We ran PBEsol on FePdNi2 in No. 139 and found that its lowest zone-center optical phonon frequency (negative if imaginary) is 166.1 cm^-1.
We ran HSEsol on Cs3TlSn2Cl12 in P-4m2 (remark: doubtful: it includes the strain energy of another functional's geometry) and found that its formation energy referenced to the Fm-3m phases of Tl2SnCl6 and Cs2SnCl6 is 2.597 meV/atom.
We ran PBEsol on the ordered Cd0.5Zn0.5O (11-20) surface in No. 160 (10.1 Å thick) and found that its computed band gap is 0.66 eV.
We ran SCAN on ordered W0.5Mo0.5Te2 in No. 11 and found that its density of states within about 0.4 eV of the Fermi energy is 0.282 states/eV per atom.
We ran PBEsol+D3(BJ) on the Ca2Au2Pb (100) surface in No. 127 (11.9 Å thick) (remark: doubtful) and found that its density of states within about 0.2 eV of the Fermi energy is 0.484 states/eV per atom.
We ran PBE+rVV10L on a (001) slab of reidite (zirconium silicate) (10.6 Å thick) and found that its computed min. direct gap is 4.077 eV.
We ran HSE06@PBE on a 2D form of β-H2CdO2 (number of layers: 3) and found that its electron affinity χ is 2.06 eV.
We ran rev-vdW-DF2 on a 2D form of ordered Mg0.5Zn0.5I2 in No. 10 (number of layers: 2) and found that its electron affinity χ is 4.45 eV.
When the (10-10) surface of wurtzite BP in P63mc (5.5 Å film) is calculated with PET-OMat-S (machine-learned potential), the surface energy per unit area is 1.48 J/m2.
When the LiRuGa2 (110) surface in No. 225 (10.7 Å thick) is calculated with r2SCAN (remark: doubtful: it includes the strain energy of another functional's geometry), the surface energy per unit area is 1.09 J/m2.
When a sheet of Pt3Se5S in R3 (3 layers) is calculated with PBE+D3(BJ), the energy of cleavage is 0.70 J/m2.
When the ordered Ga0.5Al0.5As (11-20) surface in No. 156 (4.0 Å thick) is calculated with PBE, the surface energy per unit area is 0.48 J/m2.
We ran PBE+D3(BJ) on a 2D form of MoReS4 in No. 8 (1-layer) and found that its density of states within about 0.2 eV of the Fermi energy is 0.511 states/eV per atom.
When Ga3NAs2 in No. 156 is calculated with PBEsol, the a is 3.747 angstrom and the unit-cell parameter c is 9.254 angstrom.
When rhombohedral molybdenum disulfide is calculated with revPBE, the computed min. direct gap is 1.769 eV.
We ran PBEsol on the (010) surface of Pb3Se2Te in P21/m (6.6 Å film) and found that its ionization potential (IP) is 4.57 eV.
We ran PBEsol on Ni substituting for Ag (site 1 of 3) in Ag3Cu3Sn2 in Pm (8.33% Ni) and found that its density of states within about 0.4 eV of the Fermi energy is 0.285 states/eV per atom.
When rock-salt PbSe in Fm-3m is calculated with LDA, the volume per atom is 27.0 Å3/atom. Measurements on it find a volume of 28.45 Å³/atom (120 K, diffraction).
We ran PBE on a (110) film of LuAuSn (about 7 Å thick, with Li for the outermost Au) and found that its E_vac − EF is 3.04 eV.
When the (010) surface of MoMn in Cmmm (8.5 Å film) is calculated with PBEsol, the E_vac − EF is 4.72 eV.
We ran PBEsol on a cadmium-on-gallium substitution (Cd_{Ga}) (site 4 of 4) in a sheet of ordered GaSe0.75S0.25 (site fraction 1/16) and found that its net spin magnetisation per cell is 1 μ_B and its highest spin moment of any atom is 0.096 μ_B.
We ran PET-OMAD-S (machine-learned potential) on ordered HgS0.5Se0.5 in No. 156 and found that its lowest zone-center optical phonon frequency (negative if imaginary) is 20.37 cm^-1.
When the ordered Mg0.75Zn0.25O (11-20) surface in No. 166 (4.5 Å thick) is calculated with PBE+D3(BJ) (remark: doubtful: it includes the strain energy of another functional's geometry), the surface energy per unit area is 2.74 J/m2.
We ran LDA on the Cr3S4-type tricobalt tetraselenide (001) surface (5.3 Å thick) and found that its density of states within about 0.2 eV of the Fermi energy is 0.987 states/eV per atom, its spin polarization near EF is 2.02 % and its highest spin moment of any atom is 0.314 μ_B.